DFT results

r2SCAN+rVV10 predicts that the strontium platinum bromide SrPtBr6 (space group R-3m, no. 166) has a formation energy from the elements of -1.06 eV per atom.
In the lab, PbTiO3 (P4mm) shows a formation enthalpy of -1194 kJ/mol (298 K, Kubaschewski's thermochemical tables). r2SCAN+rVV10 predicts that lead titanium oxide (space group Cmcm, no. 63) has a formation energy from the elements of -2.59 eV per atom.
r2SCAN predicts that SrNi12B6 (space group R-3m) has a formation energy from the elements of -0.35 eV per atom.
r2SCAN+rVV10 predicts that the barium palladium phosphide BaPd2P2 (space group I4/mmm, no. 139) has a formation energy from the elements of -0.84 eV per atom.
r2SCAN predicts that the Na-Pt compound NaPt (space group P63/mmc, no. 194) has a formation energy from the elements of -0.23 eV per atom.
r2SCAN gives the Zr-Ti-Nb compound ZrTiNb8 (space group R3m, no. 160) a formation energy from the elements of 0.05 eV per atom.
r2SCAN+rVV10 gives Cu3Te2Se (space group Pmm2, no. 25) a formation energy from the elements of -0.09 eV per atom.
In the lab, CaTiO3 (Pnma) shows a formation enthalpy of -1660.6 kJ/mol (298 K). HSE06 predicts that calcium titanium oxide (space group R-3, no. 148) has a formation energy from the elements of -3.24 eV per atom.